Simulation summary

DFT (r2SCAN) gives P2SnZn [P-4m2, tetragonal] (4 GPa) an orientation-averaged phonon thermal conductivity at 300 K of 59.07 W/mK, a phonon thermal conductivity perpendicular to the c-axis at 300 K of 61.27 W/mK, a lattice thermal conductivity κL along c at 300 K of 54.68 W/mK and an average κL at 300 K (isotopically pure) of 72.48 W/mK. In the lab, P2SnZn (I-42d) at ambient pressure shows a thermal conductivity of 4.2 W/(m K) (polycrystal, 300 K, flash thermal diffusivity).
DFT (PBEsol) gives zinc-blende GaP (remark: doubtful) an orientation-averaged phonon thermal conductivity at 300 K of 102.9 W/mK and an average κL at 300 K (isotopically pure) of 115.2 W/mK. Experiment gives it a thermal conductivity of 110 W/(m K) (300 K).
DFT (r2SCAN) predicts that CdZn2S2Se [Cmc21] (remark: doubtful) has an orientation-averaged phonon thermal conductivity at 300 K of 8.686 W/mK and an average κL at 300 K (isotopically pure) of 8.963 W/mK.
PET-MAD-S 1.6 (machine-learned potential) predicts that CSi [P42/mnm, tetragonal] (-2% axial strain in the [100] direction) has an orientation-averaged phonon thermal conductivity at 300 K of 382.8 W/mK, a phonon thermal conductivity perpendicular to the c-axis at 300 K of 327.1 W/mK, a lattice thermal conductivity κL along c at 300 K of 494.2 W/mK and an average κL at 300 K (isotopically pure) of 416.6 W/mK. As measured, CSi (6H, P63mc) has a thermal conductivity of 4.9 W/(cm K) (single crystal, in the basal plane, 300 K, n-type, N impurity 1e17 per cm3, longitudinal heat flow). As measured, unstrained CSi (4H, P63mc) has a thermal conductivity of 345 W/(m K) (single crystal, along c, 300 K, semi-insulating). As measured, unstrained CSi (phase not stated) has a thermal conductivity of 4.9 W/(cm K) (approximate).
DFT (r2SCAN) predicts that AlGaN2 [R-3m, rhombohedral] (6 GPa) (remark: doubtful) has an orientation-averaged phonon thermal conductivity at 300 K of 25.98 W/mK, a phonon thermal conductivity perpendicular to the c-axis at 300 K of 25.92 W/mK, a lattice thermal conductivity κL along c at 300 K of 26.09 W/mK and an average κL at 300 K (isotopically pure) of 26.24 W/mK.
DFT (PBEsol) predicts that half-Heusler LuNiSb has an orientation-averaged phonon thermal conductivity at 300 K of 12.42 W/mK and an average κL at 300 K (isotopically pure) of 12.63 W/mK. When it is measured, the thermal conductivity is 5.9 W/(m K) (polycrystal, 300 K, less the electrons' part, laser flash).
PET-MAD-S 1.6 (machine-learned potential) predicts that wurtzite CdSe [P63mc, hexagonal] (shear strain of +1.12% between the [1-100] and [0001] directions) has an orientation-averaged phonon thermal conductivity at 300 K of 6.745 W/mK, a phonon thermal conductivity perpendicular to the c-axis at 300 K of 6.673 W/mK, a lattice thermal conductivity κL along c at 300 K of 6.889 W/mK and an average κL at 300 K (isotopically pure) of 6.899 W/mK. In the lab, unstrained CdSe (P63mc) shows a thermal conductivity of 0.063 W/(cm K) (300 K). In the lab, unstrained CdSe (hexagonal, P63mc) shows a thermal conductivity of 6.9 W/(m K) (single crystal, along c). In the lab, unstrained CdSe (hexagonal, point group 6mm, P63mc) shows a thermal conductivity of 6.2 W/(m K) (single crystal, in the basal plane, 293 K).
PET-MAD-S 1.6 (machine-learned potential) predicts that thortveitite (O7Sc2Si2) has an orientation-averaged phonon thermal conductivity at 300 K of 9.710 W/mK and an average κL at 300 K (isotopically pure) of 9.724 W/mK. Measurements on it find a thermal conductivity of 9.3 W/(m K) (polycrystal, 295 K, steady-state thermoreflectance).
PET-OMAD-S (machine-learned potential) predicts that CsYCdSe3 [Cmcm] has an orientation-averaged phonon thermal conductivity at 300 K of 0.937 W/mK and an average κL at 300 K (isotopically pure) of 0.947 W/mK.
PET-MAD-S 1.6 (machine-learned potential) predicts that AlCu2GaO4 [P-3m1, trigonal] (1/1 SL) has an orientation-averaged phonon thermal conductivity at 300 K of 32.10 W/mK, a phonon thermal conductivity perpendicular to the c-axis at 300 K of 29.52 W/mK, a lattice thermal conductivity κL along c at 300 K of 37.27 W/mK and an average κL at 300 K (isotopically pure) of 32.75 W/mK.
PET-OMat-S+D3(BJ) (machine-learned potential) gives CdS4Zn3 [Amm2, orthorhombic] an orientation-averaged phonon thermal conductivity at 300 K of 4.779 W/mK and an average κL at 300 K (isotopically pure) of 4.891 W/mK.
DFT (r2SCAN) predicts that stannite Cu2CdSnSe4 [I-42m] (remark: doubtful) has an orientation-averaged phonon thermal conductivity at 300 K of 5.433 W/mK, a phonon thermal conductivity perpendicular to the c-axis at 300 K of 5.638 W/mK, a lattice thermal conductivity κL along c at 300 K of 5.024 W/mK and an average κL at 300 K (isotopically pure) of 5.484 W/mK. In experiments on Cu2CdSnSe4 (I-42m), the thermal conductivity is 2.9 W/(m K) (polycrystal, 295 K, laser flash) and the thermal conductivity is 1.01 W/(m K) (stannite, 298 K).